First-principles data

hexagonal Ga₂NP (P-6m2, no. 187); rev-vdW-DF2 (remark: doubtful); density of states within about 0.2 eV of the Fermi level: 0.074 states/eV per atom
Hf2Ge (I4/mcm), +3% biaxial strain in the (100) plane; DFT-r2SCAN; density of states within about 0.2 eV of the Fermi level: 0.391 states/eV per atom; mean in-plane stress, positive in tension: 8.021 GPa
Sn7Si (Cm); r2SCAN+D3(BJ); density of states within about 0.2 eV of the Fermi level: 0.042 states/eV per atom
fluorite-type cobalt disilicide, +1.6% equibiaxial strain in (001); DFT-PBE; density of states within about 0.2 eV of the Fermi level: 0.345 states/eV per atom; mean Fermi velocity: 7.343 10⁵ m/s
westerveldite (iron arsenide), +1.2% equibiaxial strain in (010); DFT-r2SCAN (remark: doubtful); density of states within about 0.2 eV of the Fermi level: 0.081 states/eV per atom
Mn (Im-3m); DFT-PBEsol; density of states within about 0.2 eV of the Fermi level: 2.018 states/eV per atom; mean Fermi velocity: 2.897 10⁵ m/s; spin polarisation near the Fermi level: 36.24 %; shear modulus (Hill average): 53.11 GPa; Young's modulus (Hill average): 149.0 GPa; elastic constant C11: 263.3 GPa; vs lab value: Mn (complex cubic, I-43m): shear modulus = 82.6 GPa (polycrystal); Mn (α, I-43m): Young's modulus = 198 GPa
orthorhombic PbH₄ (lead hydride) (Cmcm, no. 63), lattice fixed to that of SnH₄; DFT (LDA); density of states within about 0.2 eV of the Fermi level: 0.142 states/eV per atom
trigonal PbSi₃C₂Ge₂ (P3m1, no. 156); TPSS; density of states within about 0.2 eV of the Fermi level: 0.187 states/eV per atom
hexagonal intermetallic RhSn (P6₃/mmc, no. 194); DFT-r2SCAN; density of states within about 0.2 eV of the Fermi level: 0.356 states/eV per atom; mean Fermi velocity: 8.091 10⁵ m/s
Ti2Pd (I4/mmm), on the lattice of Hf2Pd; r2SCAN+rVV10; density of states within about 0.2 eV of the Fermi level: 0.804 states/eV per atom; mean Fermi velocity: 3.481 10⁵ m/s
trigonal Ga₃PAsSb (P3m1, no. 156); DFT-PBEsol (remark: doubtful); density of states within about 0.2 eV of the Fermi level: 0.032 states/eV per atom
orthorhombic intermetallic SnAl₂ (Immm, no. 71), (010) biaxial strain, ε∥ = +1.6%, ε⊥ = 0; DFT-PBE; density of states within about 0.2 eV of the Fermi level: 0.467 states/eV per atom; mean Fermi velocity: 13.61 10⁵ m/s; mean in-plane stress, positive in tension: 1.925 GPa
trigonal AuSbCl₂I₂ (P3m1, no. 156), at 3 GPa; DFT (LDA); density of states within about 0.2 eV of the Fermi level: 0.469 states/eV per atom
monoclinic intermetallic Cs₃Bi₂ (C2/c, no. 15); PW91; density of states within about 0.2 eV of the Fermi level: 1.182 states/eV per atom
PtPb (P63/mmc); DFT-PBE; density of states within about 0.2 eV of the Fermi level: 0.516 states/eV per atom; mean Fermi velocity: 7.609 10⁵ m/s
cubic intermetallic MnAu (Pm-3m, no. 221), lattice fixed to that of MnZn; DFT-r2SCAN; density of states within about 0.2 eV of the Fermi level: 0.424 states/eV per atom; mean Fermi velocity: 8.553 10⁵ m/s; spin polarisation near the Fermi level: -40.17 %; largest spin moment on one atom: 4.004 μB; vs lab value: unstrained MnAu (CsCl type, tetragonally distorted at room temperature, P4/mmm): ordered moment = 4.6 μB (for Mn, extrapolated to 0 K)
orthorhombic IrPtGeSi (Pmn2₁, no. 31); DFT-PBE; density of states within about 0.2 eV of the Fermi level: 0.148 states/eV per atom
ZrTi4N5 (Immm), +2% biaxial strain in the (001) plane, other dimensions held; DFT-r2SCAN; density of states within about 0.2 eV of the Fermi level: 0.442 states/eV per atom; energy relative to the unstrained cell: 15.77 meV/atom; mean in-plane stress, positive in tension: 12.33 GPa
L12 MnZn3 (Pm-3m); DFT-PBE (remark: not the ground state); density of states within about 0.2 eV of the Fermi level: 0.585 states/eV per atom; mean Fermi velocity: 5.029 10⁵ m/s; spin polarisation near the Fermi level: -35.13 %; shear modulus (Hill average): 43.26 GPa; Young's modulus (Hill average): 110.8 GPa; elastic constant C11: 116.0 GPa
monoclinic ordered W₀.₆₂₅Mo₀.₃₇₅ (P2, no. 3), at 12 GPa; DFT-PBE; density of states within about 0.2 eV of the Fermi level: 0.500 states/eV per atom
rhombohedral Zr₃CN (R-3, no. 148), -1% equibiaxial strain in (0001); DFT-PBEsol; density of states within about 0.2 eV of the Fermi level: 0.709 states/eV per atom; energy relative to the unstrained cell: 3.655 meV/atom; mean in-plane stress, positive in tension: -4.016 GPa
Ba2CoWO6 (Fm-3m); DFT (LDA); density of states within about 0.2 eV of the Fermi level: 0.455 states/eV per atom; spin polarisation near the Fermi level: -99.96 %; largest spin moment on one atom: 2.526 μB; vs lab value: ordered moment = 2 μB (cubic double perovskite, rock-salt ordered, powder, for Co, 2 K, neutron diffraction)
Z-phase CrNbN; RPBE; density of states within about 0.2 eV of the Fermi level: 0.395 states/eV per atom
trigonal Ge₅C (P3m1, no. 156); DFT (LDA); density of states within about 0.2 eV of the Fermi level: 0.076 states/eV per atom